formula  space group  case  functional  remark  result  experiment
Sn2Pt2S3Se5  #6  free-standing 2D crystal, 1L nanosheet  HSE06@PBE  doubtful  electron affinity 4.33 eV  -
L12 Fe3Pt  Pm-3m  (111) surface, 8.5 Å film  PBEsol  -  surface energy 2.27 J/m2  -
AgAl3  #123  Si on the Al site (Si_Al) (next to 4 Ag and 8 Al), 8.33% Si-doped, under -1% (001) epitaxial strain  PBE  -  density of states within about 0.4 eV of the Fermi level 0.357 states/eV per atom  -
FePtNi4  #156  -  rSCAN  -  density of states within about 0.4 eV of the Fermi level 1.095 states/eV per atom; spin polarisation near the Fermi level -71.82 %; largest spin moment on one atom 2.881 μB  -
orthorhombic magnesium silicon nitride  -  -  HSE06@PBE  -  calculated smallest direct gap 5.778 eV  MgSiN2 (Pna21): smallest direct gap = 6.35 eV (film, optical transmittance)
Cd2HgCl6  #12  -  LDA  -  formation energy -1.10 eV/atom  -
W2SSe3  #10  free-standing 2D crystal, 2-layer slab  PBE0@PBE  -  calculated band gap 2.33 eV  -
KMnS2  #15  -  PBE  -  lowest optical phonon at the zone centre (negative if imaginary) 52.39 cm⁻¹  -
α-GeSe  Pnma  sheet, 2 layers  HSE06@PBE  -  electron affinity 3.40 eV  GeSe (Pnma): electron affinity = 4.27 eV (ionisation energy less the band gap)
MgSn2O3  P21/m  -  PET-OMat-S+D3(BJ) (machine-learned potential)  -  volume 14.8 Å³/atom  -
rock-salt TaC  Fm-3m  V substituting for Ta, 1 in 16  PBEsol  -  lattice constant a 4.428 Å; mean distance from the doped site to its 6 nearest neighbours 2.183 Å; change in volume per atom -1.005 %  -
Zn2STe  R3m  (11-20) surface, 6.1 Å film  PBE  -  calculated band gap 1.92 eV  bulk ZnS0.5Te0.5 (alloy): band gap = 2.36 eV
NbSSe  #6  -  r²SCAN+D3(BJ)  -  lattice constant a 5.899 Å; lattice constant b 3.398 Å; lattice constant c 6.541 Å  -
CuPt-ordered InAlP2  R3m  (11-20) surface, 4.0 Å film  PBE  -  ionization energy 5.75 eV  -
Mg2In4SbAs  #9  -  WC  doubtful: the cell and its end members may not have kept one structure  energy of mixing from MgIn2Sb and MgIn2As in the Cm structure 2.168 meV/atom  -
VAlBi  #151  -  PBE  -  density of states within about 0.4 eV of the Fermi level 0.630 states/eV per atom; spin polarisation near the Fermi level 12.25 %; largest spin moment on one atom 0.748 μB  -
alpha-tin (001)  -  H-passivated thin film, t = 14.9 Å  PBE  -  distance between the film's outermost nuclei other than H 13.14 Å; shortest distance between two atoms other than H 2.848 Å  -
monoclinic AlGaO3 (100)  #12  10.4 Å thick film  revPBE  -  ionization energy 6.77 eV  -
Al2AsSb  #115  Cd on the Al site (Cd_Al), 1 out of 16  r2SCAN  -  lattice constant a 4.198 Å; lattice constant c 5.976 Å; mean distance from the doped site to its 4 nearest neighbours 2.701 Å; change in volume per atom 0.954 %  -
Sr2GaSbO6  #87  neutral missing Sb atom (v_Sb), 40-atom supercell, referenced to the pure elements  RPBE  doubtful: it includes the strain energy of another functional's geometry  formation energy 10.80 eV  -
PbCdSeS  #119  -  r2SCAN  -  density of states within about 0.4 eV of the Fermi level 0.119 states/eV per atom  -
Zr2SiGe  P21/m  -  PET-OMAD-S (machine-learned potential)  -  lowest optical phonon at the zone centre (negative if imaginary) 124.0 cm⁻¹  -
Mg3AsBi  #6  -  PET-MAD-S 1.6 (machine-learned potential)  -  bulk modulus 40 GPa  -
Pt3AuAg  #2  -  PBEsol  -  density 18.88 g/cm³; mean distance to the nearest neighbour 2.750 Å; lattice constant a 4.915 Å; lattice constant b 5.583 Å; lattice constant c 6.262 Å; mean distance from Au to its 12 nearest neighbours 2.813 Å  -